Calculated properties

Calculations on orthorhombic ScAl4N5 in Immm, #71 with r2SCAN+rVV10 yield a computed bandgap of 2.21 eV. When Al0.8Sc0.2N (alloy, P63mc) is measured, the band gap is 5.0 eV (film, absorption edge from spectroscopic ellipsometry). With HSE12s, we obtain for a (001)-oriented orthorhombic IrB2 surface in Pmmn, #59 (slab thickness = 8.0 Å) a computed bandgap of 0.00 eV.